MgZn2S2Se in P3m1, at 2 GPa; PBE; volume 21.5 Å³ per atom
ordered InTe0.5Se0.5 in R3m, at p = 8 GPa; r2SCAN+D3(BJ); volume 27.2 Å³ per atom
WSiGe in P3_212; MACE-MPA-0 (machine-learned potential); volume 14.2 Å³ per atom
RbFeVF6 in Imma; PBE+U; volume 16.6 Å³ per atom
YAl2N3 in Cm; PBE; volume 12.8 Å³ per atom
ordered In0.75Ga0.25Sb in R3m; r2SCAN; volume 33.7 Å³ per atom
NaCuInS3 in Imm2; PBE; volume 20.3 Å³ per atom
L10 NiFe; revPBE; volume 11.6 Å³ per atom [observed: volume 11.49 Å³/atom (diffraction)]